First-principles data

At the DFT (r2SCAN) level, Mo2RuTe4 (P-1) shows a computed E_g (direct) of 0.251 eV.
At the M06-SX level, AsS₂ (C2/m, No. 12) shows a computed E_g (direct) of 2.422 eV.
According to r2SCAN+D3(BJ), C₁₀H₁₈Br₂N₄S₂Sn (P1̄, No. 2) (remark: doubtful: the cell's symmetry or starting geometry may have kept it from a lower structure) has a computed E_g (direct) of 3.782 eV.
At the sX-LDA level, the cadmium zinc mercury selenide CdZn₂HgSe₄ (I4̄, No. 82) shows a computed E_g (direct) of 1.238 eV.
According to TASK, LaTaN₂O (Fmmm, No. 69) ((001) in-plane biaxial strain of +0.75%) has a computed E_g (direct) of 1.322 eV. Measurements on unstrained LaTaN2O (alloy, Imma) find a band gap of 2.0 eV (optical measurement).
At the mBJ level, GeH₄ (I4̄3m, No. 217) shows a computed E_g (direct) of 9.355 eV.
According to DFT-PBEsol, HfGeO₄ (I4₁/a, No. 88) ([110], [001] shear strain component = +6.75%) has a computed E_g (direct) of 4.130 eV.
At the PBE0-1/3 level, the cesium aluminum sulfide CsAlS₂ (C2/c, No. 15) (uniaxial strain ∥ [010]: -2.25%, transverse dimensions constant) shows a computed E_g (direct) of 5.897 eV.
At the HSE06+D3(BJ) level, C₁₂H₁₄Ru (P2₁2₁2₁, No. 19) (at a pressure of 1.5 GPa) shows a computed E_g (direct) of 4.171 eV.
According to DFT (r2SCAN), the strontium gallium phosphide SrGa₂P₂ (P6₃/mmc, No. 194) (at the lattice parameters of SrAl₂P₂) has a computed E_g (direct) of 0.880 eV.
At the M06-SX level, the potassium rubidium cadmium phosphide K₃RbCdP₂ (R3m, No. 160) shows a computed E_g (direct) of 1.306 eV.
According to evGW@r2SCAN, NaICl2 (P63/mmc) has a computed E_g (direct) of 5.069 eV.